Calculations on tetragonal VZnGa2 in I-4m2, tetragonal (ε_[001] = +1.2%, uniaxial) with LDA yield a density of states within about 0.2 eV of the Fermi energy of 0.458 states/eV per atom, a mean magnitude of the group velocity on the Fermi surface of 3.863 10⁵ m/s, a strain energy of 1.258 meV/atom and a σ_uniaxial (tensile > 0) of 2.628 GPa. Calculations on 1T-NbS2 in P-3m1 (-0.5% uniaxial strain along [0001]) with rev-vdW-DF2 yield a density of states within about 0.2 eV of the Fermi energy of 0.575 states/eV per atom, a mean magnitude of the group velocity on the Fermi surface of 4.599 10⁵ m/s, a strain energy of 0.172 meV/atom and a σ_uniaxial (tensile > 0) of -0.288 GPa. With PBEsol, we obtain for Nb2VN3 in I4/mmm a density of states within about 0.2 eV of the Fermi energy of 0.618 states/eV per atom, a spin polarization near the Fermi level of 11.52 % and a largest local magnetic moment (spin contribution) of 0.667 μ_B. Calculations on RhCo3Al4 in P4/mmm with BLYP yield a density of states within about 0.2 eV of the Fermi energy of 0.499 states/eV per atom. Calculations on L10 TiRh with rSCAN (remark: doubtful: the average over energy may be far from the value at the Fermi level itself, and can even change the other way) yield a density of states within about 0.2 eV of the Fermi energy of 1.199 states/eV per atom. With r2SCAN+SOC, we obtain for trigonal Pr2O2S in P-3m1, trigonal a density of states within about 0.2 eV of the Fermi energy of 1.040 states/eV per atom, a largest local magnetic moment (spin contribution) of 1.834 μ_B and a magnitude of the largest atomic orbital magnetic moment of 0.310 μ_B. Calculations on tetragonal SrMoAsO2 in P4/mmm, tetragonal with r2SCAN yield a density of states within about 0.2 eV of the Fermi energy of 0.344 states/eV per atom. With r2SCAN+D3(BJ), we obtain for monoclinic Te3Se4 in C2/m, monoclinic (at p = 1.5 GPa) a density of states within about 0.2 eV of the Fermi energy of 0.111 states/eV per atom. Calculations on CuAg3 in Pm-3m with r2SCAN (remark: doubtful) yield a density of states within about 0.2 eV of the Fermi energy of 0.322 states/eV per atom. Calculations on cubic Mg2Pd6B in Fm-3m, cubic with WC yield a density of states within about 0.2 eV of the Fermi energy of 0.380 states/eV per atom. Calculations on V3Cu in Cmmm with r2SCAN+rVV10 yield a density of states within about 0.2 eV of the Fermi energy of 0.865 states/eV per atom and a mean magnitude of the group velocity on the Fermi surface of 3.398 10⁵ m/s. With HSE06, we obtain for tetragonal Lu2CuO4 in I4/mmm, tetragonal (same cell size and shape as La2CuO4) a density of states within about 0.2 eV of the Fermi energy of 0.085 states/eV per atom. Calculations on rhombohedral LaCuO3 in R-3c, rhombohedral with MS-B86bl yield a density of states within about 0.2 eV of the Fermi energy of 0.261 states/eV per atom. Calculations on tetragonal Cu8Ru in I4/mmm, tetragonal with rMS-RPBEl yield a density of states within about 0.2 eV of the Fermi energy of 0.682 states/eV per atom. Calculations on L10 NiFe in P4/mmm, tetragonal ([001], [100] shear strain component = +2.25%) with r2SCAN yield a density of states within about 0.2 eV of the Fermi energy of 0.551 states/eV per atom, a mean magnitude of the group velocity on the Fermi surface of 5.697 10⁵ m/s, a spin polarization near the Fermi level of -55.80 % and a largest local magnetic moment (spin contribution) of 3.032 μ_B. Measurements on unstrained NiFe (alloy, Fm-3m) find an ordered moment of 2.6 μB (for Fe, neutron diffuse scattering). Calculations on tetragonal Hf4NbN4 in I4/m, tetragonal with LDA yield a density of states within about 0.2 eV of the Fermi energy of 0.338 states/eV per atom. With mBEEF, we obtain for LuAl2 in P6/mmm a density of states within about 0.2 eV of the Fermi energy of 0.367 states/eV per atom and a mean magnitude of the group velocity on the Fermi surface of 6.405 10⁵ m/s. With vdW-DF2, we obtain for NbSn2 in P6422 a density of states within about 0.2 eV of the Fermi energy of 0.571 states/eV per atom. Calculations on tetragonal V2Co in I4/mcm, tetragonal with HSE12+SOC yield a density of states within about 0.2 eV of the Fermi energy of 0.609 states/eV per atom. With r2SCAN+D3(BJ), we obtain for rhombohedral AuSbO2 in R-3m, rhombohedral (same cell size and shape as InSbO2) a density of states within about 0.2 eV of the Fermi energy of 1.222 states/eV per atom and a mean magnitude of the group velocity on the Fermi surface of 2.746 10⁵ m/s. With LDA, we obtain for α′-Ag3In in Pm-3m (+3.6% uniaxial strain along [111]) a density of states within about 0.2 eV of the Fermi energy of 0.306 states/eV per atom, a mean magnitude of the group velocity on the Fermi surface of 12.05 10⁵ m/s, a strain energy of 9.873 meV/atom and a σ_uniaxial (tensile > 0) of 4.675 GPa. Calculations on HgRu2P in Cmcm with PBEsol yield a density of states within about 0.2 eV of the Fermi energy of 0.760 states/eV per atom. With PBEsol, we obtain for rhombohedral V2TiZr2N5 in R3m, rhombohedral (ε_[0001] = +1.5%, uniaxial) a density of states within about 0.2 eV of the Fermi energy of 0.495 states/eV per atom, a strain energy of 1.991 meV/atom and a σ_uniaxial (tensile > 0) of 4.802 GPa. Calculations on tetragonal MnCo2Al5 in I4/mmm, tetragonal with LDA yield a density of states within about 0.2 eV of the Fermi energy of 0.436 states/eV per atom, a spin polarization near the Fermi level of 35.61 % and a largest local magnetic moment (spin contribution) of 1.921 μ_B. Calculations on VWB4 in Pmmm (-1% uniaxial strain along [100]) with r2SCAN yield a density of states within about 0.2 eV of the Fermi energy of 0.423 states/eV per atom, a strain energy of 1.558 meV/atom and a σ_uniaxial (tensile > 0) of -5.839 GPa. Calculations on hexagonal TiCu2Al in P6_3/mmc, hexagonal with r2SCAN yield a density of states within about 0.2 eV of the Fermi energy of 0.401 states/eV per atom. With PBEsol, we obtain for monoclinic Ta2IrAl5 in C2/m, monoclinic (ε_[010] = +3.6%, uniaxial) a density of states within about 0.2 eV of the Fermi energy of 0.555 states/eV per atom, a strain energy of 12.33 meV/atom and a σ_uniaxial (tensile > 0) of 6.701 GPa. Calculations on tetragonal Pt5Sn2 in P4/mmm, tetragonal (ε_[110] = -1%, uniaxial) with r2SCAN yield a density of states within about 0.2 eV of the Fermi energy of 0.196 states/eV per atom, a strain energy of 1.166 meV/atom and a σ_uniaxial (tensile > 0) of -2.193 GPa. Calculations on orthorhombic CoPt2Cu3 in Pmmm, orthorhombic (+0.5% biaxial strain parallel to (001)) with PBEsol yield a density of states within about 0.2 eV of the Fermi energy of 0.726 states/eV per atom, a spin polarization near the Fermi level of -47.53 %, a largest local magnetic moment (spin contribution) of 1.861 μ_B, a m_L (most magnetic element) of 0.023 μ_B, a strain energy of 0.631 meV/atom and a mean in-plane stress σ_∥ (positive = tensile) of 1.737 GPa. With LAK, we obtain for trigonal Ga2Bi2Te5 in P-3m1, trigonal a density of states within about 0.2 eV of the Fermi energy of 0.314 states/eV per atom. With HSE06, we obtain for rhombohedral ordered PbHgSe0.5Te1.5 in R-3m, rhombohedral a density of states within about 0.2 eV of the Fermi energy of 0.156 states/eV per atom. Calculations on orthorhombic FePdB2 in Imma, orthorhombic with r2SCAN+rVV10 yield a density of states within about 0.2 eV of the Fermi energy of 0.384 states/eV per atom, a spin polarization near the Fermi level of -42.74 % and a largest local magnetic moment (spin contribution) of 1.300 μ_B.